According to r2SCAN+U+rVV10, CsCoO2 (I-42d, No. 122) has a calculated lowest direct bandgap of 1.53 eV. At the hybrid DFT (HSE06) level, CsScO2 (P63/mmc) shows a calculated bandgap of 3.8 eV. At the DFT (r2SCAN) level, ScWN3 (Pnma, No. 62) shows a magnetization M of 0.0 Bohr magnetons per atom. At the DFT (r2SCAN) level, CsLaCu2S4 (Pc) shows a mean atomic volume of 23 A^3/atom. At the r2SCAN+rVV10 level, (H2POF)(PF3) (P-1, No. 2) shows an E_f of -1.8 eV atom⁻¹. According to DFT (r2SCAN), Mn4WN5 (P21, No. 4) has a mean atomic volume of 12 A^3/atom. At the DFT (r2SCAN) level, RbNaLi4Sb2 (R-3m) shows a magnetization M of 0.0 Bohr magnetons per atom. According to hybrid DFT (HSE06), SrIBr (Pnma) has a calculated lowest direct bandgap of 4.57 eV. In the lab, it shows an optical gap of 5.7 eV (78 K). According to a learned potential, Reuss's bound at 300 K, on a structure that the potential relaxed and DFT didn't, yttrium niobate (YNbO4) (I41/amd, No. 141) has a Reuss-averaged bulk modulus B_R at 300 K (ML potential) of 136.6 GPa. According to DFT-PBE, K3I2BrF10 (Cmmm, No. 65) has a crystal density of 2.32 g/cm3 and a cohesive energy of the solid of 3.02 eV atom⁻¹. According to DD-r2SCANH, γ-lithium orthothiophosphate has an E_g^dir − E_g (DD-r2SCANH) of 0.00 eV. According to r2SCAN+U+rVV10, MnNbBr6 (R3, No. 146) (remark: the magnetic order is undecided) has a site magnetic moment (max.) of 4.53 μB, a magnetic polarization J of 0.30 T and an energy advantage of parallel spin alignment over the best alternative arrangement of 1 meV per magnetic atom.